First-principles data

When MnAl2O4 spinel (space group Fd-3m) is calculated with RPBE, the shear modulus of a randomly oriented polycrystal is 73.7 GPa, the effective isotropic Young modulus Y is 193 GPa, the isotropic Poisson ratio ν is 0.309, the single-crystal elastic constant C11 is 237 GPa, the single-crystal elastic constant C12 is 134 GPa and the single-crystal elastic constant C13 is 134 GPa. When it is measured, the shear modulus is 88.7 GPa (single crystal, Brillouin scattering), the C11 is 271.3 GPa (single crystal, Brillouin scattering) and the C12 is 164.8 GPa (single crystal, Brillouin scattering).
When zircon-type yttrium chromate(V) is calculated with r2SCAN0, the shear modulus of a randomly oriented polycrystal is 54.2 GPa, the effective isotropic Young modulus Y is 145 GPa, the isotropic Poisson ratio ν is 0.333, the single-crystal elastic constant C11 is 243 GPa, the single-crystal elastic constant C12 is 60.6 GPa and the single-crystal elastic constant C13 is 93.8 GPa.
When cubanite (CuFe<sub>2</sub>S<sub>3</sub>) is calculated with DFT-PBEsol (remark: it relaxed far from the starting structure), the single-crystal elastic constant C33 is 124 GPa, the single-crystal elastic constant C44 is 34.5 GPa and the single-crystal elastic constant C66 is 29.1 GPa.
When cubic thallium vanadium sulfide (space group I-43m, No. 217) (lattice parameters and atomic positions from r2SCAN+rVV10) is calculated with HISS, the calculated lowest direct bandgap is 3.02 eV. In the lab, it shows an optical gap of 1.8 eV (optical transmittance edge).
When scheelite-type BaWO4 (space group I41/a) is calculated with rVV10, the mean atomic volume is 17 Å3/atom.
When BeBr2 (space group Ibam) is calculated with OFR2, the formation energy per atom is -1.1 eV atom⁻¹. Measurements on it find a formation enthalpy of -356 kJ/mol (298 K).
When triclinic Ba<sub>2</sub>B<sub>10</sub>O<sub>17</sub> (space group P-1, No. 2) is calculated with vdW-DF-cx, the a-axis length is 6.722 Å, the b-axis lattice constant is 9.816 Å, the unit cell dimension c is 9.970 Å, the unit-cell parameter α is 77.28 degrees, the unit cell parameter beta is 83.44 degrees and the lattice angle γ is 73.69 degrees.
When tetragonal lanthanum oxybromide (space group P4/nmm, No. 129) is calculated with optB86b-vdW, the a-axis length is 4.138 Å and the unit cell dimension c is 7.406 Å. When it is measured, a = 4.159, c = 7.392 Å.